DFT results

When WMoO6 [P4/mmm] (at 7.5 GPa) is calculated with MACE-MPA-0 (machine-learned potential), the V/N is 13.8 Å^3/atom. When Hf₂Ni₃Si₄ [Cmce] (+1% (001) biaxial strain) is calculated with DFT-r2SCAN, the V/N is 13.4 Å^3/atom. When ordered Mg₂Sn₀.₅Si₀.₅O₄ [P3m1] is calculated with revPBE, the V/N is 12.2 Å^3/atom. When InAl₂PAs₂ [I4̄m2] is calculated with DFT-r2SCAN, the V/N is 23.7 Å^3/atom. When ordered TaNbCTe₀.₅S₀.₅ [Pmm2] (+1% [010] uniaxial strain) is calculated with DFT-PBE, the V/N is 15.0 Å^3/atom. In experiments on unstrained VPt3 (I4/mmm), the volume is 14.58 Å³/atom (diffraction). When D022 VPt₃ (-3% [110] uniaxial strain) is calculated with PET-OMat-S (machine-learned potential), the V/N is 14.7 Å^3/atom. We ran DFT-PBE on NbIrCoNi [Pmmm] and found that its V/N is 13.3 Å^3/atom. As measured, Zr (P63/mmc) at ambient pressure has a volume of 23.28 Å³/atom (diffraction). When α-zirconium (at 2 gigapascals) is calculated with DFT-r2SCAN, the V/N is 23.0 Å^3/atom. When ordered Zr₀.₂₅Ti₀.₇₅Si₂ [C222] (-2% [100] uniaxial strain) is calculated with DFT-PBEsol, the V/N is 14.2 Å^3/atom. When ordered HgS₀.₈Te₀.₂ [I4̄m2] (+2% (100) biaxial strain) is calculated with MACE-MPA-0 (machine-learned potential), the V/N is 29.6 Å^3/atom. When SnCd₂Se₃ [I4/mmm] (+1.2% (100) biaxial strain) is calculated with PET-OMAD-S (machine-learned potential), the V/N is 23.8 Å^3/atom. When WMoC [P3m1] (-4.5% [11̄00] uniaxial strain) is calculated with WC, the V/N is 12.1 Å^3/atom.